{"compound": "Al3Ga2CuO8", "space_group": "P1, #1", "system": "constrained to the CuIn2Al3O8 lattice", "method": "DFT-PBE", "average nearest-neighbour interatomic distance [Å]": 1.891, "mean distance d_avg of the 6 nearest atoms from the Ga site [Å]": 2.146}
{"compound": "MgAl2O4", "space_group": "Cmcm", "experiment": "MgAl2O4 (spinel, Fd-3m): formation enthalpy -552.8 kcal/mol (298 K)", "method": "DFT (LDA)", "remark": "doubtful: it includes the strain energy of another functional's geometry", "ΔEf [eV atom⁻¹]": -3.37}
{"compound": "ZrSnSe2Te2", "system": "2D sheet", "method": "DFT-PBEsol", "remark": "doubtful", "average DOS within approximately ±0.2 eV of the Fermi level [states/eV per atom]": 0.217}
{"compound": "Zr2Hf2CN3", "space_group": "P-6m2, #187", "method": "PET-OMat-S (machine-learned potential)", "lowest optical-branch frequency at the BZ center (negative for an imaginary mode) [cm-1]": 61.57}
{"compound": "TlSc3N", "space_group": "Pm-3m, #221", "method": "MACE-MPA-0 (machine-learned potential)", "longitudinal wave velocity of the polycrystalline aggregate [km s⁻¹]": 5.624, "speed of sound (shear waves, polycrystal) [km s⁻¹]": 3.468, "Debye temperature from elastic wave velocities [K]": 434.1}
{"compound": "Sn3GeSi6", "space_group": "R3m, #160", "method": "DFT-HSE06", "calculated lowest direct bandgap [eV]": 0.305}
{"compound": "inverse perovskite InTi3C", "method": "DFT-r2SCAN", "average DOS within approximately ±0.2 eV of the Fermi level [states/eV per atom]": 0.608}
{"compound": "ZrHfC2O8", "space_group": "I-4m2, #119", "system": "P = 6 GPa", "method": "DFT-PBE", "remark": "doubtful: the k-points may have missed a band edge, or a crossing of bands", "hole effective mass (harmonic mean over directions) [m_0]": 2.093}
{"compound": "rock-salt NaBr", "space_group": "Fm-3m", "system": "-1.2% biaxial strain in the (001) plane", "method": "PBE+D3(BJ)", "energy relative to the unstrained structure [meV atom⁻¹]": 1.444, "mean in-plane stress (negative in compression) [GPa]": -0.747}
{"compound": "NbTiCSi", "space_group": "R3m, #160", "method": "vdW-DF-cx", "average DOS within approximately ±0.2 eV of the Fermi level [states/eV per atom]": 0.607, "average band velocity magnitude at EF [10⁵ m/s]": 4.134}
{"compound": "Al2YN3", "space_group": "Cmcm, #63", "method": "MACE-MPA-0 (machine-learned potential)", "remark": "without LO-TO splitting", "highest-frequency Γ mode without LO–TO splitting [cm-1]": 726}
{"compound": "ZnBC", "space_group": "P-6m2, #187", "method": "DFT-PBE", "ΔEf [eV atom⁻¹]": 0.28}
{"compound": "Co4MoTi", "space_group": "F-43m, #216", "method": "MACE-MPA-0 (machine-learned potential)", "arithmetic mean of the Voigt and Reuss shear moduli [GPa]": 61.42, "VRH Young's modulus [GPa]": 164.9, "elastic stiffness c11 [GPa]": 243.3, "elastic stiffness c12 [GPa]": 140.4, "elastic stiffness c44 [GPa]": 69.17, "VRH Poisson's ratio": 0.343}
{"compound": "Ni2PtMn3Sb3", "space_group": "P3m1, #156", "system": "(0001) in-plane biaxial strain of -1%", "method": "AM05", "magnetization M [μ_B/atom]": 1.33}
{"compound": "AgCrS2", "space_group": "R3m", "method": "HSE03", "magnetization M [μ_B/atom]": 0.75}
{"compound": "V2Zr2HfN5", "space_group": "R-3m, #166", "method": "rSCAN", "remark": "doubtful: it includes the strain energy of another functional's geometry", "ΔEf [eV atom⁻¹]": -1.63}
{"compound": "Ga3ScO6", "space_group": "Cm, #8", "method": "DFT-PBEsol", "mean distance d_avg of the 6 nearest atoms from the Sc site [Å]": 2.115}
{"compound": "Cd4SSeTe2", "space_group": "P3m1, #156", "system": "P3m1-type order, 20% pairs of dissimilar atoms", "method": "SevenNet-l3i5 (machine-learned potential)", "cell volume per atom [A^3/atom]": 32.1}
{"compound": "BiMn2CuTe4", "space_group": "Cm, #8", "system": "(010) in-plane biaxial strain of +4.5%", "method": "DFT-PBE", "cell volume per atom [A^3/atom]": 34.1}
{"compound": "SiGe", "space_group": "Ama2, #40", "system": "-0.8% axial strain in the [100] direction", "experiment": "Si0.5Ge0.5 (diamond-type random alloy, Fd-3m): highest zone-centre phonon 490 cm⁻¹ (film, 300 K, Raman scattering)", "method": "PET-MAD-S 1.6 (machine-learned potential)", "remark": "without LO-TO splitting", "highest-frequency Γ mode without LO–TO splitting [cm-1]": 478}
{"compound": "Ag2AuCo", "space_group": "Pmm2, #25", "system": "ferromagnetic order", "method": "DFT-r2SCAN", "remark": "doubtful: it includes the strain energy of another functional's geometry", "ΔEf [eV atom⁻¹]": 0.22}
{"compound": "NbTaC2", "space_group": "P3m1, #156", "method": "DFT-r2SCAN", "remark": "doubtful: it includes the strain energy of another functional's geometry", "E − E(P-6m2 order, 33% unlike pairs) [meV atom⁻¹]": -0.758}
{"compound": "In2Ga2Se3Te", "space_group": "P3m1", "method": "DFT (LDA)", "cell volume per atom [A^3/atom]": 27.2}
{"compound": "orthorhombic ruthenium diboride", "method": "DFT-PBEsol", "lowest optical-branch frequency at the BZ center (negative for an imaginary mode) [cm-1]": 137.2}